First-principles data

L12 InAg3 / DFT (PBEsol) / volume 17.7 Å³ per atom [measured: volume 17.79 Å³/atom (diffraction)]
monoclinic TlHg2LiSe3S (space group Cm, No. 8) / DFT (PBEsol) / volume 26.8 Å³ per atom
tetragonal AlScN2 (space group P-4m2, No. 115), (001) biaxial strain, ε = -1% / DFT (PBEsol) / volume 12.2 Å³ per atom
W2IrRh (space group P4/mmm) / PET-OMat-S (machine-learned potential) / volume 15.1 Å³ per atom
V2B3 (space group Cmcm), +1% biaxial strain in the (001) plane / DFT (PBEsol) / volume 8.3 Å³ per atom [measured: unstrained V2B3 (Cmcm): volume 8.41 Å³/atom (diffraction)]
Sn2BiSbSe5 (space group R3m) / DFT-LDA / volume 26.7 Å³ per atom
rhombohedral Cu3Ir4 (space group R3, No. 146), P = 5 GPa / CHGNet 0.3.0 (machine-learned potential) / volume 13.4 Å³ per atom
monoclinic BiLaO2Se (space group P2_1/m, No. 11) / r2SCAN+D4 / volume 21.0 Å³ per atom
monoclinic RbCsH2S2 (space group Pm, No. 6) / r2SCAN meta-GGA / volume 29.1 Å³ per atom
LuCoIrGe2 (space group I-4m2), +1.5% biaxial strain in the (001) plane / PET-OMat-S (machine-learned potential) / volume 16.9 Å³ per atom
monoclinic Ti3HfO8 (space group P2/m, No. 10) / GAM / volume 11.3 Å³ per atom
ScSbSe3 (space group P21/m) / PET-OMAD-S+D3(BJ) (machine-learned potential) / volume 24.1 Å³ per atom
tetragonal AlTa4Si (space group I422, No. 97) / DFT (PBEsol) / volume 16.3 Å³ per atom
tetragonal Al3NiIrRu (space group P4mm, No. 99) / r2SCAN+rVV10 / volume 12.7 Å³ per atom
tetragonal SnCdLi2Te4 (space group I-42m, No. 121) / DFT (PBEsol) / volume 31.9 Å³ per atom
monoclinic Ag2CO3 (silver carbonate) (space group P2_1/m, No. 11), P = 4 GPa / DFT (PBEsol) / volume 11.5 Å³ per atom [measured: Ag2CO3 (P21/m) at ambient pressure: volume 12.57 Å³/atom (diffraction)]